DFT results

Calculations on the (100) surface of Hf3TiNb2N6 [C2/m] (6.7 Å film) with RPBE yield a calculated bandgap energy of 0.00 eV.
Calculations on the (100) surface of HfCoNiSi2 [I-4m2] (7.5 Å film) with RPBE yield a work function φ of 4.32 eV.
Calculations on the V_Sn^{×} defect (site 1 of 2) in orthorhombic intermetallic Ag11CuSn4 [Fmm2, #42] (32-site supercell, all Δμ = 0 relative to the elemental phases) with DFT (PBE) (remark: doubtful) yield a formation enthalpy of 0.96 eV.
With vdW-DF-cx, we obtain for a (11-20)-oriented surface of trigonal MgZn2Te3 (magnesium zinc telluride) [P3m1, #156] (slab thickness = 8.9 Å) (remark: doubtful: it includes the strain energy of another functional's geometry) a surface energy σ of 0.44 J m⁻².
Calculations on a (11-20)-oriented surface of wurtzite Si0.5Ge0.5 (H-terminated 5.8 Å slab) with DFT (PBEsol) yield an ionization potential (IP) of 5.07 eV.
With DFT (PBE), we obtain for the (010) surface of FeNiB2 [Amm2] (8.8 Å film) a D(E) averaged from about 0.2 eV below to about 0.2 eV above EF of 0.527 states/eV per atom, a DOS spin polarization near EF of -17.18 % and a highest spin magnetic moment among all atomic sites of 2.036 μ_B.
Calculations on Ge substituting for N (site 3 of 3) in SrSi6N8 [Imm2] (1 in 16) with DFT (PBEsol) (remark: doubtful) yield a net μ_spin per cell of 0.499 μ_B and a highest spin magnetic moment among all atomic sites of 0.101 μ_B.
With PBEsol+D3(BJ), we obtain for the Pb_K defect in tetragonal KAlF4 (potassium aluminum fluoride) [I-4m2, #119] (1/8 substitution) a calculated largest gap near EF of 5.215 eV and a calculated E_LUMO − E_HOMO of 0.000 eV.
Calculations on a (110)-oriented surface of tetragonal CuAlTe2 (copper aluminum telluride) [I-42d, #122] (slab thickness = 8.5 Å) with DFT (PBEsol) yield a mean nearest-neighbour (NN) spacing of 2.537 angstrom, a slab thickness between the outermost nuclei of 7.153 angstrom and a shortest nearest-neighbor distance of 2.488 angstrom.
Calculations on the Hf_Zr^{×} defect in rhombohedral HfZrCN [R3m, #160] (28-atom host supercell) with revPBE yield a D(E) averaged from about 0.4 eV below to about 0.4 eV above EF of 0.235 states/eV per atom.
Calculations on a 2D slab of 1T-HfS2 [P-3m1, #164] (3 layers thick) with PBE+D3(BJ) yield a mean nearest-neighbour (NN) spacing of 2.543 angstrom, a distance between the outermost atomic planes of 14.47 angstrom and a mean spacing of neighbouring layers of 5.776 angstrom.
With SevenNet-l3i5 (machine-learned potential), we obtain for monoclinic SnHfGe2O8 [P2, #3] a B0 of 192 GPa.
With PBE+D3(BJ), we obtain for a sheet of 1T-PtSe2 [P-3m1] (1 layer) an E_vac − E_CBM of 4.29 eV.
With PET-OMAD-S (machine-learned potential), we obtain for the (10-10) surface of NiAs-type SnCu [P63/mmc] (10.6 Å film) a surface energy σ of 0.89 J m⁻².
With DFT-LDA, we obtain for the (100) surface of SrCa2F6 [I4/mmm] (7.8 Å film) an ionization potential (IP) of 7.07 eV.
Calculations on a (010)-oriented surface of orthorhombic ordered Zr0.5Ti0.5Si2 [Amm2, #38] (slab thickness = 7.2 Å) with DFT (PBEsol) yield a work function φ of 4.40 eV.
Calculations on the (111) surface of Pt3Cd [Pm-3m] (9.2 Å film) with r2SCAN meta-GGA yield a work function φ of 5.01 eV.
Calculations on the (010) surface of TiO2 [Pnma] (9.4 Å film) with DFT (PBE) yield an ionization potential (IP) of 7.34 eV. Measurements on TiO2 (anatase, I41/amd) find an ionisation energy of 7.3 eV (valence band maximum relative to vacuum).
With DFT (PBEsol), we obtain for a (11-20)-oriented surface of trigonal TiV3Al2C2 (titanium vanadium aluminum carbide) [P3m1, #156] (slab thickness = 4.4 Å) a mean nearest-neighbour (NN) spacing of 2.119 angstrom, a slab thickness between the outermost nuclei of 2.971 angstrom and a shortest nearest-neighbor distance of 1.902 angstrom.
Calculations on a 2D slab of Hf2Sn2Te3SSe4 with DFT (PBE) yield a D(E) averaged from about 0.4 eV below to about 0.4 eV above EF of 0.295 states/eV per atom and a mixing energy relative to isostructural HfSnS2Se2 and HfSnTe2Se2 sheets of 1.601 meV per atom.
Calculations on the (0001) surface of A-type Y2O3 [P-3m1] (17.3 Å film) with BLYP yield an E_vac − E_CBM of 1.83 eV. In the lab, Y2O3 (Ia-3) shows an electron affinity of 1.84 eV.
Calculations on monoclinic Cd4S2SeTe [Pm, #6] with r2SCAN meta-GGA yield an a-axis length of 7.067 angstrom, a lattice parameter b of 4.327 angstrom and a c of 7.483 angstrom.
With DFT (PBE), we obtain for the Pd_Pt^{×} defect in trigonal intermetallic Pt2Pd [P-3m1, #164] (27-atom simulation cell, Pd-rich chemical potentials) a formation enthalpy of -0.06 eV.
Calculations on a (11-20)-oriented surface of NiAs-type PtPb (slab thickness = 6.5 Å) with DFT (PBE) (remark: doubtful: it includes the strain energy of another functional's geometry) yield a surface energy σ of 0.80 J m⁻².
Calculations on the Cu_Al^{×} defect in rhombohedral Cu2InAlO4 (copper indium aluminum oxide) [R-3m, #166] (32-site supercell, all Δμ = 0 relative to the elemental phases) with MACE-MPA-0 (machine-learned potential) yield a formation enthalpy of 5.72 eV.
With DFT-LDA, we obtain for epsilon-TiO a volume of 9.8 A^3/atom. Measurements on TiO (Fm-3m) find a volume of 9.11 Å³/atom (diffraction).
Calculations on the Hg_Ga defect in cubic ordered Al0.25Ga0.75P [P-43m, #215] (with 16.7% mercury) with DFT (PBE) yield an a-axis length of 5.554 angstrom, a mean distance between the dopant and its 4 nearest neighbours of 2.506 angstrom and a relative change in mean atomic volume of 2.692 %.
With DFT (PBE), we obtain for the V_Si^{×} defect (site 1 of 7) in monoclinic ordered Ge0.3Si0.7 [Cm, #8] (30-atom simulation cell, Si-rich chemical potentials) a formation enthalpy of 3.42 eV.
With DFT (PBEsol), we obtain for Mn2AlB2 MAB phase a total magnetic moment per atom of 0.13 μ_B/atom.
With PET-OMat-S (machine-learned potential), we obtain for Zn substituting for Li in LiHS [Ama2] (1 in 16) an energy of substitution of 1.69 eV.
With PBE+D3, we obtain for a 2D slab of monoclinic SnSSe [P21/m, #11] (layer number N = 1) an E_vac − E_CBM of 5.51 eV.
Calculations on the (001) surface of Co3Pd2 [C2/m] (8.2 Å film) with MEAM (force field) yield a surface energy σ of 2.19 J m⁻².